Calculated properties

KCl by GGA-PBEsol => temperature derivative of the energy gap near 300 K at constant lattice parameters -1.498 meV/K, PBEsol high-frequency dielectric constant 2.4, static dielectric constant (PBEsol) 5.2, average polar phonon energy (PBEsol) 26 meV; vs measured: electronic permittivity 2.19, static permittivity 5.03 (298 K, at 0.01 MHz)
MgTcSi (P4/nmm) by a learned potential, quasi-harmonic to first order, on a structure that the potential relaxed and DFT didn't => MLIP-predicted c-axis CTE at 300 K 13.1 ppm/°C
FeIrB4 (Pmm2, #25) by r²SCAN => volume per atom 8.6 Å³ per atom
Pm2AuZn (P4/mmm, #123) by r²SCAN => volume per atom 24.4 Å³ per atom